Calculated properties

Q: What does Boltzmann equation in r2SCAN give for Hf$_2$Ac$_2$O$_5$S$_2$ [I4/mmm, #139] (temperature: 300)?
A: The Tr(κ$_L$)/3 (r2SCAN, T = 300 K) is 10.1 W/mK, the minimum over directions of the lattice thermal conductivity κ$_l$ at room temperature from r2SCAN Boltzmann transport is 5.69 W/mK, the ratio of maximum to minimum directional lattice thermal conductivity at room temperature from the Boltzmann transport equation with the r2SCAN functional is 2.15, the r2SCAN BTE mode-averaged phonon linewidth normalized by frequency at room temperature is 1.52 % and the fraction of the phonon thermal conductivity carried by interband tunneling at room temperature (r2SCAN BTE) is 2.23 %.

Q: What does Boltzmann equation in r2SCAN give for AlGa$_2$N$_3$ [P3m1, #156] (temperature: 300)?
A: The Tr(κ$_L$)/3 (r2SCAN, T = 300 K) is 116.9 W/mK, the minimum over directions of the lattice thermal conductivity κ$_l$ at room temperature from r2SCAN Boltzmann transport is 54.18 W/mK, the ratio of maximum to minimum directional lattice thermal conductivity at room temperature from the Boltzmann transport equation with the r2SCAN functional is 2.74 and the r2SCAN BTE mode-averaged phonon linewidth normalized by frequency at room temperature is 0.18 %.

Task: estimate the Boltzmann equation in r2SCAN result for PtPdS$_2$ [Pmna, #53] (temperature: 300).
Answer: Tr(κ$_L$)/3 (r2SCAN, T = 300 K) 40.9 W/mK, minimum over directions of the lattice thermal conductivity κ$_l$ at room temperature from r2SCAN Boltzmann transport 39.59 W/mK, ratio of maximum to minimum directional lattice thermal conductivity at room temperature from the Boltzmann transport equation with the r2SCAN functional 1.09, r2SCAN BTE mode-averaged phonon linewidth normalized by frequency at room temperature 0.30 % and fraction of the phonon thermal conductivity carried by interband tunneling at room temperature (r2SCAN BTE) 0.00 %

Task: estimate the Boltzmann equation in r2SCAN result for Sc$_2$PbTe$_4$ [Pnma, #62] (temperature: 300).
Answer: Tr(κ$_L$)/3 (r2SCAN, T = 300 K) 0.48 W/mK, minimum over directions of the lattice thermal conductivity κ$_l$ at room temperature from r2SCAN Boltzmann transport 0.35 W/mK, ratio of maximum to minimum directional lattice thermal conductivity at room temperature from the Boltzmann transport equation with the r2SCAN functional 2.09, r2SCAN BTE mode-averaged phonon linewidth normalized by frequency at room temperature 5.59 % and fraction of the phonon thermal conductivity carried by interband tunneling at room temperature (r2SCAN BTE) 36.53 %

Q: What does Boltzmann equation in r2SCAN give for Al$_3$MgSiAs$_5$ [C222$_1$, #20] (temperature: 300)?
A: The Tr(κ$_L$)/3 (r2SCAN, T = 300 K) is 31.8 W/mK, the minimum over directions of the lattice thermal conductivity κ$_l$ at room temperature from r2SCAN Boltzmann transport is 25.12 W/mK, the ratio of maximum to minimum directional lattice thermal conductivity at room temperature from the Boltzmann transport equation with the r2SCAN functional is 1.40 and the r2SCAN BTE mode-averaged phonon linewidth normalized by frequency at room temperature is 0.38 %.

Task: estimate the Boltzmann equation in r2SCAN result for SnGa$_2$ZnN$_4$ [Pmn2$_1$, #31] (temperature: 300).
Answer: Tr(κ$_L$)/3 (r2SCAN, T = 300 K) 66.9 W/mK, minimum over directions of the lattice thermal conductivity κ$_l$ at room temperature from r2SCAN Boltzmann transport 62.37 W/mK, ratio of maximum to minimum directional lattice thermal conductivity at room temperature from the Boltzmann transport equation with the r2SCAN functional 1.13, r2SCAN BTE mode-averaged phonon linewidth normalized by frequency at room temperature 0.33 % and fraction of the phonon thermal conductivity carried by interband tunneling at room temperature (r2SCAN BTE) 0.22 %

Task: estimate the Boltzmann equation in r2SCAN result for Be$_4$ZnTe$_5$ [I-4m2, #119] (temperature: 300).
Answer: Tr(κ$_L$)/3 (r2SCAN, T = 300 K) 24.2 W/mK, minimum over directions of the lattice thermal conductivity κ$_l$ at room temperature from r2SCAN Boltzmann transport 14.18 W/mK, ratio of maximum to minimum directional lattice thermal conductivity at room temperature from the Boltzmann transport equation with the r2SCAN functional 2.06, r2SCAN BTE mode-averaged phonon linewidth normalized by frequency at room temperature 0.40 % and fraction of the phonon thermal conductivity carried by interband tunneling at room temperature (r2SCAN BTE) 0.00 %

Q: What does Boltzmann equation in r2SCAN give for ZnCuScP$_2$ [P3m1, #156] (temperature: 300) (remark: without scattering by electrons)?
A: The Tr(κ$_L$)/3 (r2SCAN, T = 300 K) is 4.6 W/mK, the minimum over directions of the lattice thermal conductivity κ$_l$ at room temperature from r2SCAN Boltzmann transport is 3.08 W/mK and the ratio of maximum to minimum directional lattice thermal conductivity at room temperature from the Boltzmann transport equation with the r2SCAN functional is 1.74.

Task: estimate the Boltzmann equation in r2SCAN result for Zn$_2$GeP$_2$Se [I-4m2, #119] (temperature: 300).
Answer: Tr(κ$_L$)/3 (r2SCAN, T = 300 K) 20.8 W/mK, minimum over directions of the lattice thermal conductivity κ$_l$ at room temperature from r2SCAN Boltzmann transport 14.37 W/mK, ratio of maximum to minimum directional lattice thermal conductivity at room temperature from the Boltzmann transport equation with the r2SCAN functional 1.67, r2SCAN BTE mode-averaged phonon linewidth normalized by frequency at room temperature 0.72 % and fraction of the phonon thermal conductivity carried by interband tunneling at room temperature (r2SCAN BTE) 0.37 %

Q: What does Boltzmann equation in r2SCAN give for BaMgTe$_2$O$_6$ [Pnma, #62] (temperature: 300)?
A: The Tr(κ$_L$)/3 (r2SCAN, T = 300 K) is 1.34 W/mK, the minimum over directions of the lattice thermal conductivity κ$_l$ at room temperature from r2SCAN Boltzmann transport is 0.88 W/mK, the ratio of maximum to minimum directional lattice thermal conductivity at room temperature from the Boltzmann transport equation with the r2SCAN functional is 2.45, the r2SCAN BTE mode-averaged phonon linewidth normalized by frequency at room temperature is 4.20 % and the fraction of the phonon thermal conductivity carried by interband tunneling at room temperature (r2SCAN BTE) is 26.00 %.

Task: estimate the Boltzmann equation in r2SCAN result for Si$_3$Te$_5$S [P2$_1$/c, #14] (temperature: 300).
Answer: Tr(κ$_L$)/3 (r2SCAN, T = 300 K) 0.72 W/mK, minimum over directions of the lattice thermal conductivity κ$_l$ at room temperature from r2SCAN Boltzmann transport 0.48 W/mK, ratio of maximum to minimum directional lattice thermal conductivity at room temperature from the Boltzmann transport equation with the r2SCAN functional 1.77, r2SCAN BTE mode-averaged phonon linewidth normalized by frequency at room temperature 1.38 % and fraction of the phonon thermal conductivity carried by interband tunneling at room temperature (r2SCAN BTE) 16.17 %

Q: What does Boltzmann equation in r2SCAN give for magnesium scandium sulfide thiospinel (temperature: 300)?
A: The Tr(κ$_L$)/3 (r2SCAN, T = 300 K) is 10.3 W/mK, the minimum over directions of the lattice thermal conductivity κ$_l$ at room temperature from r2SCAN Boltzmann transport is 10.31 W/mK, the ratio of maximum to minimum directional lattice thermal conductivity at room temperature from the Boltzmann transport equation with the r2SCAN functional is 1.00, the r2SCAN BTE mode-averaged phonon linewidth normalized by frequency at room temperature is 1.11 % and the fraction of the phonon thermal conductivity carried by interband tunneling at room temperature (r2SCAN BTE) is 4.47 %.

Task: estimate the Boltzmann equation in r2SCAN result for La$_4$BaSi$_3$O$_{13}$ [P6$_3$, #173] (temperature: 300).
Answer: Tr(κ$_L$)/3 (r2SCAN, T = 300 K) 1.32 W/mK, minimum over directions of the lattice thermal conductivity κ$_l$ at room temperature from r2SCAN Boltzmann transport 1.29 W/mK, ratio of maximum to minimum directional lattice thermal conductivity at room temperature from the Boltzmann transport equation with the r2SCAN functional 1.04, mode-averaged phonon linewidth normalized by frequency at room temperature with the r2SCAN meta-GGA 3.7 % and fraction of the phonon thermal conductivity carried by interband tunneling at room temperature (r2SCAN BTE) 36.76 %

Task: estimate the Boltzmann equation in r2SCAN result for yttrium oxytelluride (Y$_2$O$_2$Te) [P-3m1, #164] (temperature: 300).
Answer: Tr(κ$_L$)/3 (r2SCAN, T = 300 K) 10.6 W/mK, minimum over directions of the lattice thermal conductivity κ$_l$ at room temperature from r2SCAN Boltzmann transport 9.90 W/mK, ratio of maximum to minimum directional lattice thermal conductivity at room temperature from the Boltzmann transport equation with the r2SCAN functional 1.10, r2SCAN BTE mode-averaged phonon linewidth normalized by frequency at room temperature 1.70 % and fraction of the phonon thermal conductivity carried by interband tunneling at room temperature (r2SCAN BTE) 1.00 %

Task: estimate the Boltzmann equation in r2SCAN result for iridium diphosphide (IrP$_2$) [P2$_1$/c, #14] (temperature: 300).
Answer: Tr(κ$_L$)/3 (r2SCAN, T = 300 K) 51.2 W/mK, minimum over directions of the lattice thermal conductivity κ$_l$ at room temperature from r2SCAN Boltzmann transport 46.27 W/mK, ratio of maximum to minimum directional lattice thermal conductivity at room temperature from the Boltzmann transport equation with the r2SCAN functional 1.16, r2SCAN BTE mode-averaged phonon linewidth normalized by frequency at room temperature 0.32 % and fraction of the phonon thermal conductivity carried by interband tunneling at room temperature (r2SCAN BTE) 0.19 %

Task: estimate the Boltzmann equation in r2SCAN result for delafossite RhCuO$_2$ (temperature: 300).
Answer: Tr(κ$_L$)/3 (r2SCAN, T = 300 K) 79.5 W/mK, minimum over directions of the lattice thermal conductivity κ$_l$ at room temperature from r2SCAN Boltzmann transport 77.26 W/mK, ratio of maximum to minimum directional lattice thermal conductivity at room temperature from the Boltzmann transport equation with the r2SCAN functional 1.04, r2SCAN BTE mode-averaged phonon linewidth normalized by frequency at room temperature 0.52 % and fraction of the phonon thermal conductivity carried by interband tunneling at room temperature (r2SCAN BTE) 0.10 %

Task: estimate the Boltzmann equation in r2SCAN result for Pd$_2$NiCu$_3$O$_6$ [Pmna, #53] (temperature: 300) (remark: without scattering by spins).
Answer: Tr(κ$_L$)/3 (r2SCAN, T = 300 K) 45.3 W/mK, minimum over directions of the lattice thermal conductivity κ$_l$ at room temperature from r2SCAN Boltzmann transport 36.37 W/mK and ratio of maximum to minimum directional lattice thermal conductivity at room temperature from the Boltzmann transport equation with the r2SCAN functional 1.37

Task: estimate the Boltzmann equation in r2SCAN result for MgBeSi2As4 [I-42m] (temperature: 300).
Answer: Tr(κ$_L$)/3 (r2SCAN, T = 300 K) 39.3 W/mK, minimum over directions of the lattice thermal conductivity κ$_l$ at room temperature from r2SCAN Boltzmann transport 31.74 W/mK, ratio of maximum to minimum directional lattice thermal conductivity at room temperature from the Boltzmann transport equation with the r2SCAN functional 1.36, r2SCAN BTE mode-averaged phonon linewidth normalized by frequency at room temperature 0.40 % and fraction of the phonon thermal conductivity carried by interband tunneling at room temperature (r2SCAN BTE) 0.25 %

Q: What does Boltzmann equation in r2SCAN give for SnTiHfO$_6$ [P2$_1$/c, #14] (temperature: 300)?
A: The Tr(κ$_L$)/3 (r2SCAN, T = 300 K) is 5.37 W/mK, the minimum over directions of the lattice thermal conductivity κ$_l$ at room temperature from r2SCAN Boltzmann transport is 4.32 W/mK, the ratio of maximum to minimum directional lattice thermal conductivity at room temperature from the Boltzmann transport equation with the r2SCAN functional is 1.38, the mode-averaged phonon linewidth normalized by frequency at room temperature with the r2SCAN meta-GGA is 1.7 % and the fraction of the phonon thermal conductivity carried by interband tunneling at room temperature (r2SCAN BTE) is 10.00 %.

Q: What does Boltzmann equation in r2SCAN give for lithium metasilicate (Li$_2$SiO$_3$) [Cmc2$_1$, #36] (temperature: 300)?
A: The Tr(κ$_L$)/3 (r2SCAN, T = 300 K) is 13.4 W/mK, the minimum over directions of the lattice thermal conductivity κ$_l$ at room temperature from r2SCAN Boltzmann transport is 11.29 W/mK, the ratio of maximum to minimum directional lattice thermal conductivity at room temperature from the Boltzmann transport equation with the r2SCAN functional is 1.41, the r2SCAN BTE mode-averaged phonon linewidth normalized by frequency at room temperature is 1.40 % and the fraction of the phonon thermal conductivity carried by interband tunneling at room temperature (r2SCAN BTE) is 3.00 %.

Q: What does Boltzmann equation in r2SCAN give for Zr$_4$O$_5$N$_2$ [Fmm2, #42] (temperature: 300)?
A: The Tr(κ$_L$)/3 (r2SCAN, T = 300 K) is 4.3 W/mK, the minimum over directions of the lattice thermal conductivity κ$_l$ at room temperature from r2SCAN Boltzmann transport is 4.03 W/mK, the ratio of maximum to minimum directional lattice thermal conductivity at room temperature from the Boltzmann transport equation with the r2SCAN functional is 1.11, the mode-averaged phonon linewidth normalized by frequency at room temperature with the r2SCAN meta-GGA is 2.7 % and the fraction of the phonon thermal conductivity carried by interband tunneling at room temperature (r2SCAN BTE) is 21.19 %.

Q: What does Boltzmann equation in r2SCAN give for monoclinic MoY$_2$O$_6$ (temperature: 300)?
A: The Tr(κ$_L$)/3 (r2SCAN, T = 300 K) is 3.03 W/mK, the minimum over directions of the lattice thermal conductivity κ$_l$ at room temperature from r2SCAN Boltzmann transport is 2.60 W/mK, the ratio of maximum to minimum directional lattice thermal conductivity at room temperature from the Boltzmann transport equation with the r2SCAN functional is 1.42, the mode-averaged phonon linewidth normalized by frequency at room temperature with the r2SCAN meta-GGA is 2.4 % and the fraction of the phonon thermal conductivity carried by interband tunneling at room temperature (r2SCAN BTE) is 20.00 %.

Task: estimate the Boltzmann equation in r2SCAN result for La2HgO4 [P-3m1] (temperature: 300).
Answer: Tr(κ$_L$)/3 (r2SCAN, T = 300 K) 6.2 W/mK, minimum over directions of the lattice thermal conductivity κ$_l$ at room temperature from r2SCAN Boltzmann transport 5.44 W/mK, ratio of maximum to minimum directional lattice thermal conductivity at room temperature from the Boltzmann transport equation with the r2SCAN functional 1.20, r2SCAN BTE mode-averaged phonon linewidth normalized by frequency at room temperature 2.60 % and fraction of the phonon thermal conductivity carried by interband tunneling at room temperature (r2SCAN BTE) 2.20 %

Task: estimate the Boltzmann equation in r2SCAN result for Zn$_2$SiS$_2$ [R3m, #160] (temperature: 300).
Answer: Tr(κ$_L$)/3 (r2SCAN, T = 300 K) 21.4 W/mK, minimum over directions of the lattice thermal conductivity κ$_l$ at room temperature from r2SCAN Boltzmann transport 18.35 W/mK, ratio of maximum to minimum directional lattice thermal conductivity at room temperature from the Boltzmann transport equation with the r2SCAN functional 1.25, r2SCAN BTE mode-averaged phonon linewidth normalized by frequency at room temperature 1.50 % and fraction of the phonon thermal conductivity carried by interband tunneling at room temperature (r2SCAN BTE) 1.07 %

Task: estimate the Boltzmann equation in r2SCAN result for YZr2Co2NiSb3 [P3m1] (temperature: 300).
Answer: Tr(κ$_L$)/3 (r2SCAN, T = 300 K) 11.6 W/mK, minimum over directions of the lattice thermal conductivity κ$_l$ at room temperature from r2SCAN Boltzmann transport 10.48 W/mK, ratio of maximum to minimum directional lattice thermal conductivity at room temperature from the Boltzmann transport equation with the r2SCAN functional 1.16, r2SCAN BTE mode-averaged phonon linewidth normalized by frequency at room temperature 0.52 % and fraction of the phonon thermal conductivity carried by interband tunneling at room temperature (r2SCAN BTE) 1.89 %

Task: estimate the Boltzmann equation in r2SCAN result for B3 beryllium telluride (temperature: 300).
Answer: Tr(κ$_L$)/3 (r2SCAN, T = 300 K) 77.5 W/mK, minimum over directions of the lattice thermal conductivity κ$_l$ at room temperature from r2SCAN Boltzmann transport 77.52 W/mK, ratio of maximum to minimum directional lattice thermal conductivity at room temperature from the Boltzmann transport equation with the r2SCAN functional 1.00, r2SCAN BTE mode-averaged phonon linewidth normalized by frequency at room temperature 0.23 % and fraction of the phonon thermal conductivity carried by interband tunneling at room temperature (r2SCAN BTE) 0.23 %

Task: estimate the Boltzmann equation in r2SCAN result for Ba$_3$SiTe$_4$Br$_2$ [Cmc2$_1$, #36] (temperature: 300).
Answer: Tr(κ$_L$)/3 (r2SCAN, T = 300 K) 0.70 W/mK, minimum over directions of the lattice thermal conductivity κ$_l$ at room temperature from r2SCAN Boltzmann transport 0.56 W/mK, ratio of maximum to minimum directional lattice thermal conductivity at room temperature from the Boltzmann transport equation with the r2SCAN functional 1.65, r2SCAN BTE mode-averaged phonon linewidth normalized by frequency at room temperature 2.56 % and fraction of the phonon thermal conductivity carried by interband tunneling at room temperature (r2SCAN BTE) 20.10 %

Task: estimate the Boltzmann equation in r2SCAN result for AlMg$_2$LiS$_4$ [I-4, #82] (temperature: 300).
Answer: Tr(κ$_L$)/3 (r2SCAN, T = 300 K) 18.1 W/mK, minimum over directions of the lattice thermal conductivity κ$_l$ at room temperature from r2SCAN Boltzmann transport 16.12 W/mK, ratio of maximum to minimum directional lattice thermal conductivity at room temperature from the Boltzmann transport equation with the r2SCAN functional 1.18, r2SCAN BTE mode-averaged phonon linewidth normalized by frequency at room temperature 0.72 % and fraction of the phonon thermal conductivity carried by interband tunneling at room temperature (r2SCAN BTE) 0.66 %

Q: What does Boltzmann equation in r2SCAN give for MgS$_2$ [Pa-3, #205] (temperature: 300)?
A: The Tr(κ$_L$)/3 (r2SCAN, T = 300 K) is 11.4 W/mK, the minimum over directions of the lattice thermal conductivity κ$_l$ at room temperature from r2SCAN Boltzmann transport is 11.44 W/mK, the ratio of maximum to minimum directional lattice thermal conductivity at room temperature from the Boltzmann transport equation with the r2SCAN functional is 1.00, the r2SCAN BTE mode-averaged phonon linewidth normalized by frequency at room temperature is 1.07 % and the fraction of the phonon thermal conductivity carried by interband tunneling at room temperature (r2SCAN BTE) is 2.79 %.

Experiment gives LuAlO3 (Pnma) a thermal conductivity of 11 W/(m K) (perovskite, single crystal, undoped, approximate literature average).
Task: estimate the Boltzmann equation in r2SCAN result for LuAP perovskite (temperature: 300).
Answer: Tr(κ$_L$)/3 (r2SCAN, T = 300 K) 11.21 W/mK, minimum over directions of the lattice thermal conductivity κ$_l$ at room temperature from r2SCAN Boltzmann transport 10.36 W/mK, ratio of maximum to minimum directional lattice thermal conductivity at room temperature from the Boltzmann transport equation with the r2SCAN functional 1.13, mode-averaged phonon linewidth normalized by frequency at room temperature with the r2SCAN meta-GGA 1.4 % and fraction of the phonon thermal conductivity carried by interband tunneling at room temperature (r2SCAN BTE) 4.59 %

As measured, In0.25Ga0.75N (alloy, P63mc) has a thermal conductivity of 2.8 W/(m K) (film, 608 nm, 295 K, time-domain thermoreflectance).
Task: estimate the Boltzmann equation in r2SCAN result for luzonite-type In$_{0.25}$Ga$_{0.75}$N (temperature: 300).
Answer: Tr(κ$_L$)/3 (r2SCAN, T = 300 K) 93.7 W/mK, minimum over directions of the lattice thermal conductivity κ$_l$ at room temperature from r2SCAN Boltzmann transport 93.72 W/mK, ratio of maximum to minimum directional lattice thermal conductivity at room temperature from the Boltzmann transport equation with the r2SCAN functional 1.00, r2SCAN BTE mode-averaged phonon linewidth normalized by frequency at room temperature 0.20 % and fraction of the phonon thermal conductivity carried by interband tunneling at room temperature (r2SCAN BTE) 0.00 %

Q: What does Boltzmann equation in r2SCAN give for calcium scandate (CaSc$_2$O$_4$) [Fd-3m, #227] (temperature: 300)?
A: The Tr(κ$_L$)/3 (r2SCAN, T = 300 K) is 13.6 W/mK, the minimum over directions of the lattice thermal conductivity κ$_l$ at room temperature from r2SCAN Boltzmann transport is 13.59 W/mK, the ratio of maximum to minimum directional lattice thermal conductivity at room temperature from the Boltzmann transport equation with the r2SCAN functional is 1.00, the r2SCAN BTE mode-averaged phonon linewidth normalized by frequency at room temperature is 1.71 % and the fraction of the phonon thermal conductivity carried by interband tunneling at room temperature (r2SCAN BTE) is 5.65 %.